Computed values

| Crystal | Space group | Case | Theory | Remark | Result | lab value |
|---|---|---|---|---|---|---|
| Chevrel phase CaMo6Se8 | - | - | r2SCAN | - | unit-cell parameter a 9.611 Å; unit cell dimension c 11.91 Å | a = 9.5, c = 11.83 Å (rhombohedral, hexagonal axes) |
| orthorhombic Al5 Ga1 N6 | No. 38 | - | PBEsol | - | unit-cell parameter a 4.225 Å; lattice parameter b 3.306 Å; unit cell dimension c 17.18 Å | - |
| tetragonal Ag3 Pd1 Sb4 Sr2 | No. 115 | - | r2SCAN | - | unit-cell parameter a 4.689 Å; unit cell dimension c 11.61 Å | - |
| hexagonal Cs1 S2 Yb1 | No. 194 | As replacing S (AsS), 1/16 substitution | r2SCAN | - | unit-cell parameter a 4.079 Å; unit cell dimension c 16.00 Å; average distance from the impurity site to the 3 nearest atoms 2.843 Å; volume change per atom 1.120 % | - |
| tetragonal Cr1 P1 Pd5 | No. 123 | - | PBEsol | - | unit-cell parameter a 3.872 Å; unit cell dimension c 6.748 Å | - |
| monoclinic Au6 Hf1 Pd2 | No. 12 | - | r2SCAN | - | unit-cell parameter a 12.45 Å; lattice parameter b 3.989 Å; unit cell dimension c 6.558 Å; density ρ 16.94 g cm⁻³; avg. NN distance r_NN 2.831 Å; cell angle beta (conventional cell) 108.7 ° | - |
| MoInO4 | Cmmm | - | r2SCAN | - | unit-cell parameter a 6.650 Å; lattice parameter b 6.785 Å; unit cell dimension c 3.201 Å; density ρ 6.319 g cm⁻³; avg. NN distance r_NN 1.978 Å; smallest interatomic separation 1.889 Å | - |
| monoclinic C2 N2 Ni1 S2 | No. 12 | - | r2SCAN+rVV10 | - | unit-cell parameter a 10.39 Å; lattice parameter b 3.610 Å; unit cell dimension c 6.058 Å | a = 10.507, b = 3.619, c = 6.163 Å (1.5 K, neutron powder diffraction, on the paper's own axes) |
| rhombohedral Cr3 Fe2 Mg1 O8 | No. 160 | - | r2SCAN | - | unit-cell parameter a 5.918 Å; unit cell dimension c 14.45 Å | - |
| Ag2Ga | P2/m | - | PBEsol | - | unit-cell parameter a 4.088 Å; lattice parameter b 3.965 Å; unit cell dimension c 6.406 Å; density ρ 9.643 g cm⁻³; avg. NN distance r_NN 2.825 Å; average distance from Ga to its 12 nearest neighbors 2.850 Å | - |
| scheelite-type barium tungstate | No. 88 | Ni replacing W (NiW), 1/8 substitution | HSE06 | - | unit-cell parameter a 5.643 Å; unit cell dimension c 12.79 Å; average distance from the impurity site to the 4 nearest atoms 1.722 Å; volume change per atom 0.058 % | - |
| tetragonal Cu1 Ga1 Ta4 | No. 97 | - | r2SCAN | - | unit-cell parameter a 6.252 Å; unit cell dimension c 5.015 Å | - |
| tetragonal N4 Si1 Sn1 Zn2 | No. 82 | - | r2SCAN | - | unit-cell parameter a 4.589 Å; unit cell dimension c 8.936 Å | - |
| cubic Fe1 Ga1 Mn1 V1 | No. 216 | Ni replacing Mn (Ni(Mn)), 1/8 substitution | PBEsol | - | unit-cell parameter a 5.679 Å; average distance from the impurity site to the 8 nearest atoms 2.480 Å; volume change per atom -0.302 % | - |
| two-layer pseudowollastonite (calcium metasilicate) | - | Sn replacing Si (SnSi) (site 1 of 2), 1/6 substitution | HSE06 | - | unit-cell parameter a 11.93 Å; lattice parameter b 6.886 Å; unit cell dimension c 10.74 Å; average distance from the impurity site to the 4 nearest atoms 1.927 Å; volume change per atom 3.193 % | - |
| Cd2Sn3ZnO6 | Cm | - | r2SCAN+D3(BJ) | - | unit-cell parameter a 14.26 Å; lattice parameter b 5.496 Å; unit cell dimension c 5.442 Å | - |
| NiAs-type PtSn | - | - | r2SCAN | - | unit-cell parameter a 4.137 Å; unit cell dimension c 5.477 Å | a = 4.1, c = 5.43 Å (NiAs type, composition may deviate from nominal) |
| rhombohedral La1 S2 Y1 | No. 166 | - | r2SCAN | - | unit-cell parameter a 3.996 Å; unit cell dimension c 20.15 Å; density ρ 5.218 g cm⁻³; avg. NN distance r_NN 2.813 Å; smallest interatomic separation 2.770 Å | - |
| Nb1 Se6 Zr2 | - | I replacing Se (ISe) (next to 1 Nb and 2 Zr) in a sheet, 1/18 substitution | r2SCAN | doubtful: the cells may differ in a second way, such as a distortion that only some of them made, so their differences needn't come from the stated change | unit-cell parameter a 3.727 Å; lattice parameter b 19.41 Å; relative variation of the area per atom 1.408 % | - |
| tetragonal Fe1 Ni1 Pt2 | No. 123 | vanadium replacing Pt, 1/16 substitution | PBEsol | doubtful | unit-cell parameter a 3.801 Å; unit cell dimension c 3.625 Å; average distance from the impurity site to the 12 nearest atoms 2.608 Å; volume change per atom -0.796 % | - |
| triclinic Hg10 S1 Se1 Te8 | No. 1 | - | r2SCAN | - | unit-cell parameter a 4.587 Å; lattice parameter b 7.920 Å; unit cell dimension c 18.86 Å | - |
| Pt2B | P63/mmc | Te substituting for B, 1 in 8 | r2SCAN | - | unit-cell parameter a 3.083 Å; unit cell dimension c 10.09 Å; average distance from the impurity site to the 6 nearest atoms 2.480 Å; volume change per atom 8.192 % | - |
| tetragonal Al4 As1 P1 Sb2 | No. 82 | Cd replacing Al (CdAl), 1/16 substitution | r2SCAN | - | unit-cell parameter a 5.876 Å; unit cell dimension c 11.83 Å; average distance from the impurity site to the 4 nearest atoms 2.694 Å; volume change per atom 1.028 % | - |
| trigonal thallium(I) telluride | No. 164 | - | r2SCAN | - | unit-cell parameter a 4.831 Å; unit cell dimension c 5.395 Å; density ρ 8.167 g cm⁻³; avg. NN distance r_NN 3.248 Å; average distance from Tl to its 6 nearest neighbors 3.360 Å | - |
| NbB2 | P-3m1 | Pb substituting for Nb, 1 in 18 | r2SCAN | - | unit-cell parameter a 3.099 Å; unit cell dimension c 3.412 Å; average distance from the impurity site to the 12 nearest atoms 2.557 Å; volume change per atom 2.433 % | - |
| CsRbBr2F2 | I4mm | - | HSE06 | - | unit-cell parameter a 4.219 Å; unit cell dimension c 20.13 Å; density ρ 3.858 g cm⁻³; avg. NN distance r_NN 2.577 Å; smallest interatomic separation 2.348 Å | - |
| cubic Al1 Cu1 Ni1 Zr1 | No. 216 | Ag replacing Cu (AgCu), 1/8 substitution | PBEsol | - | unit-cell parameter a 6.136 Å; average distance from the impurity site to the 8 nearest atoms 2.719 Å; volume change per atom 1.331 % | - |
| trigonal Pd2 Se6 Te1 | No. 162 | Ni replacing Pd (NiPd), 1/6 substitution | r2SCAN | - | unit-cell parameter a 6.597 Å; unit cell dimension c 5.200 Å; average distance from the impurity site to the 6 nearest atoms 2.468 Å; volume change per atom -0.774 % | - |
| trigonal In1 Ni1 Y1 | No. 157 | - | r2SCAN | - | unit-cell parameter a 7.437 Å; unit cell dimension c 3.758 Å | - |
| KBrF6 | R-3m | Na substituting for K, 1 in 8 | HSE06 | - | unit-cell parameter a 7.705 Å; unit cell dimension c 7.437 Å; average distance from the impurity site to the 12 nearest atoms 2.893 Å; volume change per atom -1.275 % | - |
| hexagonal Co4 Cu1 | No. 187 | - | r2SCAN | - | unit-cell parameter a 2.471 Å; unit cell dimension c 20.50 Å | - |
| rhombohedral thorium nitride fluoride | No. 166 | - | HSE06 | - | unit-cell parameter a 3.997 Å; unit cell dimension c 20.31 Å | a = 4.009, c = 20.229 Å |